formula & symmetry & case & method & remark & calculated energy band gap [eV] & experimental value \\
\hline
B2NP & R3m, no. 160 & - & HSE06@PBE & - & 1.03 & - \\
titanium lead bismuth oxide (Ti2PbBiO6) & R3, no. 146 & - & r2SCAN meta-GGA & - & 0.00 & - \\
mercury zinc sulfide (HgZnS2) & P3m1, no. 156 & (11-20) surface, 3.9-Å-thick slab & HSE06@PBE & - & 3.24 & - \\
InGa3P3As & Amm2, no. 38 & - & PBE0@PBE & - & 1.84 & - \\
magnesium zinc oxide (MgZnO2) & Pmc21, no. 26 & (010) surface, 16.8-Å-thick slab & HSE06@PBE & - & 3.45 & MgZnO2 (alloy, P63mc): band gap 4.5 eV (film) \\
cadmium zinc sulfide (Cd3ZnS4) & Pmm2, no. 25 & - & HSE06@PBE & - & 2.09 & - \\
indium aluminum gallium arsenide (In3Al4GaAs8) & Amm2, no. 38 & - & DFT-LDA & - & 0.78 & - \\
cadmium aluminum tin antimonide (CdAl2SnSb4) & Cm, no. 8 & (010) surface, 6.7-Å-thick slab & vdW-DF & - & 0.00 & - \\
GaAsP2Se6 & R3 & sheet, 4 layers & HSE06@PBE & - & 1.16 & - \\
Li2SiO3 & Cmc21, no. 36 & (110) surface, 13.7-Å-thick slab & r²SCAN+D4 & - & 5.12 & - \\
Co & - & (001)-oriented slab, ~9 Å thick & GGA-PBEsol & - & 0.00 & - \\
K2ClI & R-3m, no. 166 & - & HSE06@PBE & - & 5.01 & - \\
hafnium zirconium oxide (HfZrO4) & Pmmn, no. 59 & (010) surface, 7.1-Å-thick slab & HSE06@PBE & - & 5.41 & - \\
GeC & P63/mmc, no. 194 & 2D slab, thickness 1 layer & GLLB-SC & - & 3.83 & - \\
zinc-blende MgO & - & (110) surface, 6.5-Å-thick slab & HSE06@PBE & - & 4.43 & bulk MgO (Fm-3m): band gap 7.7 eV (approximate) \\
Cd8Te3Se5 & Cm, no. 8 & - & HSE03 & - & 1.09 & - \\
magnesium beryllium oxide (MgBe3O4) & Cm, no. 8 & (010) surface, 4.3-Å-thick slab & GGA-PBE & - & 3.56 & - \\
yttrium aluminum indium nitride (Y2Al5InN8) & R-3m, no. 166 & - & HSE06 hybrid DFT & - & 1.70 & - \\
InAl3AsPSb2 & Cm, no. 8 & - & GGA-PBEsol & - & 0.73 & - \\
GeSi2 & P3m1, no. 156 & (11-20) surface, 5.9 Å slab, dangling bonds saturated with H & HSE06@PBE & - & 2.16 & - \\
SiGe2N4 & P21/m, no. 11 & (010) surface, 7.6-Å-thick slab & BLYP & - & 1.02 & - \\
RuRhCoAl3 & Amm2 & (010) surface, 10.3 Å film & r2SCAN meta-GGA & - & 0.00 & - \\
bismuth sulfide (Bi2S3) & R-3m, no. 166 & - & LDA (VWN) & - & 0.60 & Bi2S3 (Pnma): band gap 1.3 eV (direct) \\
lithium barium silicide (Li2BaSi) & Pmmn, no. 59 & (100) surface, 4.7-Å-thick slab & PW91 & - & 0.44 & - \\
Al3InSbAs3 & R3m, no. 160 & - & HSE06+D3(BJ) & - & 1.22 & - \\
NaLi3C2O6 & C2/m & - & HSE06@PBE & - & 5.76 & - \\
rock-salt AgF & - & - & r2SCAN meta-GGA & - & 0.00 & band gap 2.8 eV \\
In2AsP & P-4m2 & - & PBE+D3(BJ) & doubtful: the gap is so narrow that the bands may be crossed or inverted & 0.13 & - \\
Sn2SiGeSe8 & P-1, no. 2 & - & r2SCAN meta-GGA & - & 0.00 & - \\
Y2AlSc4N7 & C2/m & - & GGA-PBEsol & doubtful: the gap is so narrow that the bands may be crossed or inverted & 0.14 & - \\
Ga4Sc2AlInO12 & P1, no. 1 & - & HSE06+D3(BJ)-ATM & - & 4.49 & - \\
scandium zirconium oxide (Sc4Zr3O12) & R-3, no. 148 & - & DFT-LDA & - & 3.74 & - \\